DFT results

Task: estimate the WC result for CuSrSeF (space group P4/nmm).
Answer: calculated Eg 1.06 eV
When CuSrSeF (P4/nmm) is measured, the band gap is 2.8 eV (film, UV-vis-NIR optical transmission).